Cs2TlTiBr6 (I4/mmm), I substituting for Br, 1 in 18 / DFT-HSE06 (remark: doubtful) / theoretical largest energy gap near the Fermi level 2.445 eV
triclinic GaAsS3Se (P1, #1), V_As× center, 36 atoms per supercell / ωB97X (remark: doubtful) / theoretical largest energy gap near the Fermi level 6.147 eV
monoclinic CsCaMnCl6 (C2, #5), Cs_i× center, 27 atoms per supercell / DFT-HSE06 / theoretical largest energy gap near the Fermi level 2.096 eV / theoretical HOMO-LUMO gap 1.258 eV / total spin moment m_s of the cell 13 μ_B / max. atomic spin moment m_s 4.621 μ_B
enargite-type Cu3PSe4, copper-site boron (site 2 of 2), 16.7% B / DFT-HSE06 (remark: doubtful) / theoretical largest energy gap near the Fermi level 0.808 eV [observed: undoped Cu3PSe4 (Pmn21): band gap = 1.35 eV (optical band gap)]
monoclinic HgZn7Se8 (Pm, #6), V_Se× center (site 5 of 8), 32 atoms per supercell / DFT-PBEsol / theoretical largest energy gap near the Fermi level 0.821 eV / theoretical HOMO-LUMO gap 0.821 eV
orthorhombic HfSnS3Se (Imm2, #44) / DFT-HSE06 / theoretical largest energy gap near the Fermi level 0.936 eV / theoretical HOMO-LUMO gap 0.936 eV
α-V2O5, Mg_V center, 1 in every 8 substituted / DD-r²SCANH (remark: doubtful: the cell's symmetry or starting geometry may have kept it from a lower structure) / theoretical largest energy gap near the Fermi level 1.660 eV / theoretical HOMO-LUMO gap 1.660 eV / total spin moment m_s of the cell 3 μ_B / max. atomic spin moment m_s 1.927 μ_B [observed: undoped V2O5 (layered bulk V2O5, Pmmn): optical gap = 2.35 eV (optical measurement from earlier literature)]
GaS (R-3m), Co substituting for S, 1 in 14 / DFT (LDA) (remark: doubtful) / theoretical largest energy gap near the Fermi level 0.722 eV [observed: GaS (3-layer polytype, R-3m): band gap = 2.55 eV (film, room-temperature photoluminescence)]
monoclinic Cu2CdSiSSe3 (Cm, #8) / DFT-r2SCAN / theoretical largest energy gap near the Fermi level 0.917 eV / theoretical HOMO-LUMO gap 0.917 eV
rhombohedral CaNiPt3O8 (R-3m, #166), Ca_Pt× center, 26 atoms per supercell / r²SCANh / theoretical largest energy gap near the Fermi level 1.017 eV / theoretical HOMO-LUMO gap 0.373 eV / total spin moment m_s of the cell 4 μ_B / max. atomic spin moment m_s 1.749 μ_B
triclinic Ga2AsSb (P1, #1) / DFT-HSE06 / theoretical largest energy gap near the Fermi level 0.741 eV / theoretical HOMO-LUMO gap 0.741 eV [observed: GaAs0.5Sb0.5 (alloy, F-43m): band gap = 0.81 eV]
Mg5VO6 (C2/m), neutral Mg vacancy (site 1 of 3), 36-atom cell / DSH (remark: doubtful) / theoretical largest energy gap near the Fermi level 2.663 eV